First-principles data

Measurements on MgO (rocksalt, Fm-3m) find a highest zone-centre phonon of 396.5 cm⁻¹ (single crystal, 295 K, infrared reflectance). We ran r2SCAN on MgO (P63mc) (remark: without LO-TO splitting) and found that its top zone-centre optical mode is 707 cm⁻¹.
When tetragonal Cu4P (I4/m) is calculated with RPA@r²SCAN (remark: doubtful: it includes the strain energy of another functional's geometry), the formation energy is 0.0 eV per atom.
We ran r²SCAN+D3(BJ) on orthorhombic CuAg (Pmmn) (remark: doubtful: it includes the strain energy of another functional's geometry) and found that its formation energy is 0.1 eV per atom.
We ran HSE06 on BaGeO3 (P212121) and found that its V/N is 17 Å3/atom.
When monoclinic V4Mo2N3 (C2) is calculated with r2SCAN, the calculated bandgap energy is 0.0 eV.
We ran r2SCAN on tetragonal Y2CdCu3 (P4mm) and found that its phonon-induced electrical resistivity parallel to the basal plane at 300 K is 17.25 uOhm cm, its 300 K lattice-scattering resistivity along c is 43.95 uOhm cm, its EPC constant λ is 0.253 and its electron mean free path at 300 K is 11.03 nm.
We ran r²SCAN+SOC on trigonal Sc3SbBi2 (P-3m1) and found that its V/N is 26 Å3/atom.
We ran r2SCAN on rhombohedral MgCd2WO6 (R3) and found that its elastic Debye temperature θD is 446.3 K.
When monoclinic MgAg2SnSe3Te (Cm) is calculated with r²SCAN+SOC, the formation energy is -0.5 eV per atom.
When orthorhombic Cd3SeTe2 (Pmm2) is calculated with Stillinger-Weber (force field), the V/N is 32 Å3/atom.
We ran PBEsol on monoclinic CsBiO2 (C2/c) and found that its calculated bandgap energy is 2.3 eV.
We ran PET-MAD-S 1.6 (machine-learned potential) on monoclinic NaInS2 (C2) and found that its G_VRH is 18.30 GPa, its Young's modulus E in the Hill approximation is 46.94 GPa, its Poisson's ratio (Hill) is 0.282, its longitudinal sound velocity vl (polycrystalline) is 4.071 km s⁻¹, its polycrystalline shear wave velocity is 2.241 km s⁻¹ and its elastic Debye temperature θD is 261.5 K.